formula; symmetry; case; observed; theory; remark; phonon thermal conductivity along the c-axis at room temperature [W/mK]
r-boron nitride; R3m; uniaxial [11-20] strain of +2%; unstrained BN (P63/mmc): thermal conductivity = 3.3 W/(m K) (along c, 295 K, thermoreflectance); r²SCAN+rVV10; doubtful: two programs disagree under rev-vdW-DF2; 12.65